Calculations on Zn2MgO3 in I4/mmm (-1.5% uniaxial strain along [001]) with PET-OMat-S (machine-learned potential) yield a mean κ_lat (T = 300 K) of 8.505 W/(m·K), a κL perpendicular to c at room temperature of 8.822 W/(m·K) and a Tr(κL)/3 at room temperature with zero isotopic mass variance of 8.586 W/(m·K).
When NaCl (Fm-3m) is measured, the thermal conductivity is 6.49 W/(m K) (cubic, single crystal, 298 K). Calculations on halite (sodium chloride) with GGA-PBEsol yield a mean κ_lat (T = 300 K) of 5.349 W/(m·K) and a Tr(κL)/3 at room temperature with zero isotopic mass variance of 5.447 W/(m·K).
As measured, ZnSe (F-43m) has a thermal conductivity of 0.19 W/(cm K) (298 K). With PET-OMat-S (machine-learned potential), we obtain for zinc-blende ZnSe in F-43m a mean κ_lat (T = 300 K) of 15.96 W/(m·K) and a Tr(κL)/3 at room temperature with zero isotopic mass variance of 16.80 W/(m·K).
Calculations on LiNbO2 in P63/mmc (-1.5% biaxial strain in the (0001) plane) with PET-MAD-S 1.6 (machine-learned potential) yield a mean κ_lat (T = 300 K) of 18.01 W/(m·K), a κL perpendicular to c at room temperature of 24.43 W/(m·K), a lattice thermal conductivity in the c direction at room temperature of 5.148 W/(m·K) and a Tr(κL)/3 at room temperature with zero isotopic mass variance of 18.19 W/(m·K).
With PET-OMAD-S (machine-learned potential), we obtain for zinc-blende beryllium telluride (+2.25% biaxial strain in the (001) plane) a mean κ_lat (T = 300 K) of 75.08 W/(m·K), a κL perpendicular to c at room temperature of 75.74 W/(m·K), a lattice thermal conductivity in the c direction at room temperature of 73.76 W/(m·K) and a Tr(κL)/3 at room temperature with zero isotopic mass variance of 144.3 W/(m·K).
With PET-OMat-S (machine-learned potential), we obtain for double perovskite barium zinc tungstate (at 4 GPa) a mean κ_lat (T = 300 K) of 4.490 W/(m·K) and a Tr(κL)/3 at room temperature with zero isotopic mass variance of 4.528 W/(m·K).
As measured, SiO2 (P42/mnm) at ambient pressure has a thermal conductivity of 80 W/(m K) (single crystal, 295 K, time-domain thermoreflectance). With PET-MAD-S 1.6 (machine-learned potential), we obtain for stishovite (silica) (at 2.5 GPa) a mean κ_lat (T = 300 K) of 80.67 W/(m·K), a κL perpendicular to c at room temperature of 64.59 W/(m·K), a lattice thermal conductivity in the c direction at room temperature of 112.8 W/(m·K) and a Tr(κL)/3 at room temperature with zero isotopic mass variance of 82.44 W/(m·K).
Experiment gives PbSe (Fm-3m) a thermal conductivity of 1.7 W/(m K) (lattice part, approximate). With GGA-PBEsol, we obtain for rock-salt lead selenide in Fm-3m a mean κ_lat (T = 300 K) of 1.960 W/(m·K) and a Tr(κL)/3 at room temperature with zero isotopic mass variance of 1.969 W/(m·K).
Experiment gives AlN (2H, P63mc) at ambient pressure a thermal conductivity of 2.85 W/(cm K), or 285 W/(m K). Experiment gives AlN (P63mc) at ambient pressure a thermal conductivity of 170 W/(m K) (packaging material). Experiment gives AlN (wurtzite, P63mc) at ambient pressure a thermal conductivity of 2.85 W/(cm K) (300 K, highest measured value). With PET-OMAD-S (machine-learned potential), we obtain for w-aluminum nitride (at 4.5 GPa) a mean κ_lat (T = 300 K) of 342.4 W/(m·K), a κL perpendicular to c at room temperature of 355.8 W/(m·K), a lattice thermal conductivity in the c direction at room temperature of 315.6 W/(m·K) and a Tr(κL)/3 at room temperature with zero isotopic mass variance of 342.9 W/(m·K).
When unstrained AlP (F-43m) is measured, the thermal conductivity is 0.9 W/(cm K) (300 K). With PET-MAD-S 1.6+D3(BJ) (machine-learned potential), we obtain for zinc-blende aluminum phosphide in F-43m (+0.75% shear strain between [001] and [110]) a mean κ_lat (T = 300 K) of 123.1 W/(m·K) and a Tr(κL)/3 at room temperature with zero isotopic mass variance of 123.1 W/(m·K).
With PET-OMat-S (machine-learned potential), we obtain for ZnCdSe2 in P-4m2 (at 2 GPa) a mean κ_lat (T = 300 K) of 7.141 W/(m·K), a κL perpendicular to c at room temperature of 7.387 W/(m·K), a lattice thermal conductivity in the c direction at room temperature of 6.650 W/(m·K) and a Tr(κL)/3 at room temperature with zero isotopic mass variance of 7.318 W/(m·K).
Measurements on unstrained CaF2 (Fm-3m) find a thermal conductivity of 10 W/(m K) (295 K). Measurements on unstrained CaF2 (fluorite, Fm-3m) find a thermal conductivity of 9.71 W/(m K). With PET-MAD-S 1.6 (machine-learned potential), we obtain for cubic calcium fluoride (+0.5% uniaxial strain along [001]) a mean κ_lat (T = 300 K) of 8.550 W/(m·K), a κL perpendicular to c at room temperature of 8.338 W/(m·K), a lattice thermal conductivity in the c direction at room temperature of 8.973 W/(m·K) and a Tr(κL)/3 at room temperature with zero isotopic mass variance of 8.587 W/(m·K).
Calculations on NbNaO2 in P6_3/mmc with PET-MAD-S 1.6 (machine-learned potential) yield a mean κ_lat (T = 300 K) of 28.88 W/(m·K), a κL perpendicular to c at room temperature of 38.39 W/(m·K), a lattice thermal conductivity in the c direction at room temperature of 9.857 W/(m·K) and a Tr(κL)/3 at room temperature with zero isotopic mass variance of 28.90 W/(m·K).
As measured, unstrained SnO2 (P42/mnm) has a thermal conductivity of 30.4 W/(m K) (328 K). As measured, unstrained SnO2 (rutile, P42/mnm) has a thermal conductivity of 55 W/(m K) (in the basal plane). As measured, unstrained SnO2 (tetragonal, P42/mnm) has a thermal conductivity of 51.4 W/(m K) (single crystal, along c, 298 K, laser flash). With PET-OMAD-S (machine-learned potential), we obtain for cassiterite (tin dioxide) (-1.5% biaxial strain in the (001) plane) a mean κ_lat (T = 300 K) of 34.67 W/(m·K), a κL perpendicular to c at room temperature of 30.52 W/(m·K), a lattice thermal conductivity in the c direction at room temperature of 42.97 W/(m·K) and a Tr(κL)/3 at room temperature with zero isotopic mass variance of 36.35 W/(m·K).
With PET-OMat-S (machine-learned potential), we obtain for inverse perovskite lithium barium fluoride a mean κ_lat (T = 300 K) of 2.182 W/(m·K) and a Tr(κL)/3 at room temperature with zero isotopic mass variance of 2.191 W/(m·K).
As measured, SrO (Fm-3m) has a thermal conductivity of 10 W/(m K) (300 K). Calculations on rock-salt strontium oxide with PET-OMat-S (machine-learned potential) yield a mean κ_lat (T = 300 K) of 10.07 W/(m·K) and a Tr(κL)/3 at room temperature with zero isotopic mass variance of 10.10 W/(m·K).